Calculated properties

[MS2] TbN [Fm-3m]: volume per atom = 14.7 A^3/atom [experimental value: volume 15.01 Å³/atom (diffraction)]
[QSGW with the vertex] CdSb [Pbca], on the r2SCAN+rVV10 structure: calculated Eg (direct) = 0.71 eV